1. ordered AlAs$_{0.25}$Sb$_{0.75}$ (I-42m, #121), +1.2% (001) biaxial strain: PET-OMAD-S (machine-learned potential) V/N 27.8 Å³ per atom
2. SrFI (P4/nmm): WC V/N 26.0 Å³ per atom
3. ZrNb$_4$C$_2$N$_3$ (R3m, #160): PET-MAD-S 1.6 (machine-learned potential) V/N 11.4 Å³ per atom
4. ordered Hf$_{0.75}$Zr$_{0.25}$O$_2$ (P-42m, #111), ε_[001] = +0.5%, uniaxial: DFT (PBE) V/N 11.4 Å³ per atom
5. Pd$_6$GeSi$_2$ (P-62m, #189), ε_[11-20] = +1%, uniaxial: SevenNet-0 (machine-learned potential) (remark: doubtful: it relaxed to a cell whose proportions differ from the given one's by over 8%) V/N 15.0 Å³ per atom
6. lutetium niobate (LuNbO$_4$) (P2/c, #13): r2SCAN meta-GGA V/N 11.8 Å³ per atom
7. Pt5ZnSi (P4/mmm): DFT-LDA V/N 14.7 Å³ per atom
8. α-zirconium (P6$_3$/mmc, #194), +3% (10-10) biaxial strain: DFT (PBEsol) V/N 23.2 Å³ per atom [observed: unstrained Zr (P63/mmc): volume = 23.28 Å³/atom (diffraction)]
9. NbWS$_2$Se$_2$ (P3m1, #156): rev-vdW-DF2 V/N 20.0 Å³ per atom
10. LiBaB$_3$S$_6$ (Cc, #9), +3% (001) biaxial strain: PET-OMat-S (machine-learned potential) V/N 24.0 Å³ per atom [observed: unstrained LiBaB3S6 (Cc): volume = 22.00 Å³/atom (diffraction)]
11. ordered Ta$_{0.5}$Nb$_{0.5}$As$_{0.25}$P$_{0.75}$ (C2, #5), ε_[100] = +1%, uniaxial: PET-OMat-S (machine-learned potential) V/N 16.5 Å³ per atom
12. Ga2InN3 (Immm): SevenNet-0+D3(BJ) (machine-learned potential) V/N 10.8 Å³ per atom